DFT results

We ran PBE+D3(BJ) on HfPtS4 (P2/m, No. 10) (-1.5% biaxial strain in the (100) plane) and found that its average electron effective mass is 0.42 m0.
When AuAlSSe (R3m, No. 160) is calculated with PBE, the E_form is -0.3 eV atom⁻¹.
When VCoNiSi6 (I4mm, No. 107) (+3% biaxial strain in the (001) plane, other dimensions held) is calculated with PBE, the DOS within ~0.2 eV of E_F is 0.374 states/eV per atom, the strain energy per atom is 23.18 meV per atom and the mean biaxial stress (tension positive) is 8.341 GPa.
When Cd2Zn3S5 (R3m, No. 160) (+3.6% biaxial strain in the (0001) plane) is calculated with PBEsol, the direction-averaged hole mass m_h (harmonic mean) is 0.370 m0, the strain energy per atom is 18.85 meV per atom and the mean biaxial stress (tension positive) is 3.945 GPa.
When Zn2InScO5 (P63/mmc) is calculated with PBEsol, the crystallographic density D_x is 5.466 g/cc, the mean NN distance is 1.999 Å, the a-axis lattice constant is 3.375 Å, the cell length c is 22.82 Å and the mean distance d_avg of the 5 nearest atoms from the Sc site is 2.017 Å.
When SnGeSSe (Pm, No. 6) is calculated with LDA, the atomic volume is 23 A^3/atom.
When AgTl (P4/mmm, No. 123) (on the lattice of AgCd) is calculated with LDA, the calculated E_g is 0.0 eV.
When NaLiAl2O4 (C2/m, No. 12) is calculated with PBEsol, the Hill shear modulus is 100.5 GPa, the Hill-averaged Young's modulus is 244.2 GPa, the Voigt-Reuss-Hill Poisson ratio ν_VRH is 0.215, the polycrystalline longitudinal sound velocity is 8.937 km/s and the speed of sound (shear waves, polycrystal) is 5.383 km/s.
We ran PET-OMat-S (machine-learned potential) on Pb3Ge2Te5 (R-3m) and found that its softest optical mode frequency at q = 0 (negative if unstable) is -52.32 cm⁻¹.
We ran AM05 on NaBeAs (F-43m, No. 216) and found that its calculated E_g is 1.7 eV.
We ran vdW-DF-cx on MgZn5O6 (R3, No. 146) (+2% biaxial strain in the (0001) plane) and found that its calculated lowest direct bandgap is 1.192 eV.
When Ba2TaRuO6 (P4/mmm, No. 123) (-3% uniaxial strain along [100]) is calculated with rev-vdW-DF2, the calculated E_g is 0.0 eV.
We ran rigid-ion Morse (force field) on magnesium oxide (MgO) (+4.5% biaxial strain in the (111) plane, other dimensions held) and found that its strain energy per atom is 43.30 meV per atom and its mean biaxial stress (tension positive) is 14.54 GPa.
We ran r²SCAN on cubic potassium hexafluorosilicate (Fm-3m, No. 225) (-1.5% uniaxial strain along [111]) and found that its static k value is 5.
We ran PET-OMat-S (machine-learned potential) on AgCu3Al (R3m, No. 160) and found that its softest optical mode frequency at q = 0 (negative if unstable) is 57.37 cm⁻¹.
We ran PBE+D3 on B1 lithium chloride and found that its Hill shear modulus is 24.77 GPa, its Hill-averaged Young's modulus is 59.88 GPa, its stiffness matrix element C11 is 62.17 GPa, its stiffness matrix element C12 is 20.32 GPa and its stiffness matrix element C44 is 27.72 GPa. In the lab, it shows a shear modulus of 19.3 GPa, a Young's modulus of 47.97 GPa (NaCl structure, polycrystal, 298 K, Voigt-Reuss-Hill average of single-crystal constants, from single-crystal elastic constants), a C11 of 49.4 GPa (single crystal, 300 K), a C12 of 22.6 GPa (rock salt, single crystal) and a C44 of 24.6 GPa (single crystal, 300 K).
When Ta3VO10 (Pm, No. 6) (-3% uniaxial strain along [010]) is calculated with PBE, the largest O–ligand distance in the first coordination shell is 2.259 Å and the average Poisson strain is 0.953 %.
We ran vdW-DF-cx on 2H-WSe2 (P63/mmc) (remark: without LO-TO splitting) and found that its maximum zone-center phonon frequency (no LO-TO splitting) is 304 cm⁻¹. In the lab, it shows a highest zone-centre phonon of 310 cm⁻¹ (resonant Raman scattering).
When 24R-silicon carbide (at 6 GPa) is calculated with non-SCC DFTB (tight binding), the atomic volume is 10 A^3/atom. In experiments on SiC (24-layer polytype, R3m) at ambient pressure, the volume is 10.37 Å³/atom (diffraction).
When zinc selenide (ZnSe) (-1% biaxial strain in the (111) plane) is calculated with PBE, the strain energy per atom is 1.946 meV per atom and the mean biaxial stress (tension positive) is -1.220 GPa.
We ran PBE+D3(BJ) on W4SSe7 (P3m1) and found that its average electron effective mass is 0.50 m0.
We ran PBE on HoCr2Fe2Si2 (Pnnm) and found that its E_form is -0.4 eV atom⁻¹.
When lanthanum lutetium oxide (LaLuO3) (P3m1, No. 156) (+2% uniaxial strain along [0001]) is calculated with PBEsol, the softest optical mode frequency at q = 0 (negative if unstable) is 96.37 cm⁻¹, the ⟨ε_∞⟩ is 4.747, the mean long-wavelength refractive index is 2.179 and the signed birefringence (n_ε − n_ω) is -0.042.
When NbMoSi4 (Cmme, No. 67) is calculated with optB88-vdW, the DOS within ~0.4 eV of E_F is 0.295 states/eV per atom.
When Na4MgTe2Cl2 (I4/mmm) (-2.25% uniaxial strain along [110], other dimensions held) is calculated with HSE06 (remark: doubtful: the step to a band edge, which was taken from another method's bands, may not hold here), the calculated lowest direct bandgap is 1.995 eV.
When Ge3Si3N8 (Pm, No. 6) (-0.75% uniaxial strain along [100]) is calculated with HSE06@PBE, the calculated lowest direct bandgap is 4.950 eV.
We ran PET-MAD-S 1.6+D3(BJ) (machine-learned potential) on In3GaTeSe3 (P3m1, No. 156) (-2% uniaxial strain along [0001]) and found that its atomic volume is 29 A^3/atom.
When InAl2Sb3 (P3m1, No. 156) (+1% uniaxial strain along [1-100]) is calculated with PBE, the atomic volume is 32 A^3/atom.
When Pb2ZrHfO6 (Pmm2, No. 25) is calculated with PBEsol, the calculated E_g is 2.1 eV.
We ran PBE on Na4Pd3AuPb4 (C222, No. 21) and found that its calculated E_g is 0.0 eV.
We ran RPBE on La2WMoN6 (Pmm2, No. 25) (remark: doubtful: it includes the strain energy of another functional's geometry) and found that its E_form is -1.0 eV atom⁻¹.
When TiGeC2 (P63mc, No. 186) is calculated with PET-OMat-S+D3(BJ) (machine-learned potential) (remark: without LO-TO splitting), the maximum zone-center phonon frequency (no LO-TO splitting) is 743 cm⁻¹.